Calculated properties

| formula | space group | case | observed | theory | remark | result |
|---|---|---|---|---|---|---|
| WSiC2 | Pmn21 | - | - | DFT (PBE) | - | near-Fermi-level density of states (DOS, window half-width ≈ 0.2 eV) 0.473 states/eV per atom |
| gold indium antimonide AuIn2Sb2 | P2/c | (001) slab, d_slab = 11.4 Å | - | r2SCAN meta-GGA | - | near-Fermi-level density of states (DOS, window half-width ≈ 0.2 eV) 0.288 states/eV per atom |
| scandium titanium nitride ScTiN2 | Pmmn | (010) slab, d_slab = 8.8 Å | - | DFT (PBEsol) | - | near-Fermi-level density of states (DOS, window half-width ≈ 0.2 eV) 0.210 states/eV per atom |
| ordered W0.5Mo0.5 | Cmme | - | - | DFT (PBEsol) | - | near-Fermi-level density of states (DOS, window half-width ≈ 0.2 eV) 0.547 states/eV per atom; average Fermi velocity 7.403 10⁵ m/s |
| platinum nickel silicide Pt3NiSi4 | P21/m | (010) slab, d_slab = 7.1 Å | - | DFT (PBEsol) | - | near-Fermi-level density of states (DOS, window half-width ≈ 0.2 eV) 0.369 states/eV per atom |
| Ga2PSb | R-3m | (11-20) surface, 7.4 Å film | - | DFT (PBE) | - | near-Fermi-level density of states (DOS, window half-width ≈ 0.2 eV) 0.404 states/eV per atom |
| NbWSe4 | Pmmn | sheet, 1 layer | - | PBE+D3(BJ) | - | near-Fermi-level density of states (DOS, window half-width ≈ 0.2 eV) 0.590 states/eV per atom |
| barium nickel phosphide BaNi2P2 | I4/mmm | (101) slab, d_slab = 7.5 Å | - | DFT (PBE) | - | near-Fermi-level density of states (DOS, window half-width ≈ 0.2 eV) 0.755 states/eV per atom |
| hexagonal tungsten mononitride | P-6m2 | (11-20) slab, d_slab = 14.2 Å | - | DFT (PBEsol) | - | near-Fermi-level density of states (DOS, window half-width ≈ 0.2 eV) 0.494 states/eV per atom |
| HfOs2 Laves phase | - | (10-10) slab, d_slab = 13.5 Å | - | r2SCAN meta-GGA | - | near-Fermi-level density of states (DOS, window half-width ≈ 0.2 eV) 1.064 states/eV per atom |
| erbium monophosphide | Fm-3m | - | ordered moment = 5.7 μB (powder, for Er, neutron diffraction) | DFT (PBEsol) | not the ground state | near-Fermi-level density of states (DOS, window half-width ≈ 0.2 eV) 3.733 states/eV per atom; average Fermi velocity 0.658 10⁵ m/s; spin polarization around the Fermi energy -91.57 %; max. atomic spin moment ms 2.673 μ_B |
| orthorhombic platinum monosilicide | Pnma | (001) slab, d_slab = 6.0 Å | - | r2SCAN meta-GGA | - | near-Fermi-level density of states (DOS, window half-width ≈ 0.2 eV) 0.486 states/eV per atom |